formula	symmetry	theory	remark	result	experimental value
orthorhombic PdPS (palladium phosphide sulfide)	Pbcn	HSE	-	calculated Eg^dir 1.97 eV; calculated Eg (with SOC) 1.80 eV	optical gap 1.38 eV (single crystal, 298 K, optical transmission)
monoclinic LiYW₂O₈ (lithium yttrium double tungstate)	P2/c	HSE	-	calculated Eg^dir 5.23 eV; calculated Eg (with SOC) 5.11 eV; calculated min. direct gap (incl. SOC) 5.22 eV	-
AgPbH2Cl8	P-1	HSE	-	calculated Eg^dir 1.71 eV; calculated Eg (with SOC) 1.69 eV	-
rhombohedral CoMn₄O₈	R3̄m	HSE	-	calculated Eg^dir 2.21 eV	-
MgAgAs-type ErAuSn	-	HSE	4f levels left out	calculated Eg^dir 1.48 eV	-
monoclinic Ge₂ON₂	Cc	r²SCAN	-	calculated Eg^dir 3.21 eV	-
hexagonal K₃LuSi₂O₇	P6₃/mmc	HSE	-	calculated Eg^dir 5.21 eV; calculated Eg (with SOC) 5.21 eV	-
monoclinic K₂TcO₄	C2/m	r²SCAN	-	calculated Eg^dir 0.56 eV	-
triclinic C₂₆H₃₆Al₂Cl₆N₂	P1̄	HSE	-	calculated Eg^dir 1.93 eV; calculated Eg (with SOC) 1.91 eV	-
triclinic K₂UAs₂Se₆	P1̄	r²SCAN+rVV10	-	calculated Eg^dir 0.84 eV; calculated Eg (with SOC) 0.68 eV	-
C15H17N3O4S	P21	HSE	-	calculated Eg^dir 3.91 eV; calculated Eg (with SOC) 3.91 eV	-
SrTiO3	R-3	HSE	-	calculated Eg^dir 5.42 eV; calculated Eg (with SOC) 5.40 eV	SrTiO3 (Pm-3m): band gap 3.2 eV (powder, photoelectrochemical photocurrent spectrum); SrTiO3 (cubic perovskite, Pm-3m): smallest direct gap 3.77 eV (single crystal, 300 K, spectroscopic ellipsometry)
hexagonal Cs₃Er₂I₉	P6₃/mmc	HSE	4f levels left out	calculated Eg^dir 3.54 eV; calculated Eg (with SOC) 3.34 eV; calculated min. direct gap (incl. SOC) 3.34 eV	-
monoclinic Rb₂V₃F₈	C2/m	HSE	-	calculated Eg^dir 2.98 eV	-
La7OsBr12	R-3	HSE	-	calculated Eg^dir 0.42 eV; calculated Eg (with SOC) 0.34 eV	-
triclinic C₄H₂₀B₆N₂O₁₄	P1̄	r²SCAN+rVV10	-	calculated Eg^dir 6.14 eV	-
orthorhombic BaCeAgTe₂Se	Cmcm	HSE	-	calculated Eg^dir 2.11 eV	-
C12H11NO2S	P-1	HSE	-	calculated Eg^dir 3.23 eV; calculated Eg (with SOC) 3.16 eV	-
monoclinic Na₂Cr₂SnS₆	C2/m	HSE	-	calculated Eg^dir 2.75 eV; calculated Eg (with SOC) 2.55 eV	-
FrBH4	F-43m	HSE	-	calculated Eg^dir 6.88 eV; calculated Eg (with SOC) 6.62 eV; calculated min. direct gap (incl. SOC) 6.72 eV	-
rhombohedral Sr₃Bi₂ (tristrontium dibismuthide)	R3̄c	r²SCAN+rVV10	-	calculated Eg^dir 0.94 eV; calculated Eg (with SOC) 0.65 eV	-
monoclinic Cu₃TiBr₂F₆	C2/m	HSE	-	calculated Eg^dir 0.62 eV	-
Li3Sr2Br7	Cmc21	r²SCAN+rVV10	-	calculated Eg^dir 4.58 eV	-
triclinic LiMn₂(P₂O₇)₂	P1	HSE	-	calculated Eg^dir 1.68 eV	-